Formula  Space group  Theory  Atomic volume [Å^3/atom]  lab value
rock-salt NaF  Fm-3m  DFT (r2SCAN)  12.1  volume 12.49 Å³/atom (341 K, diffraction)
Cl2 O3 Si2  P321  optB86b-vdW  22.9  Cl2 O3 Si2 (R-3): volume 20.34 Å³/atom (291 K, diffraction)